Measurements on V2Zr (Fd-3m) find a Young's modulus of 54.5 GPa (resonant ultrasound spectroscopy). According to GGA-PBE, C15 V2Zr [Fd-3m, cubic] has a shear modulus of 8 GPa and an elastic modulus (E) of 24 GPa. At the r²SCAN level, Cs2NiP2 [Cmcm] shows a shear modulus of 12 GPa and an elastic modulus (E) of 30 GPa.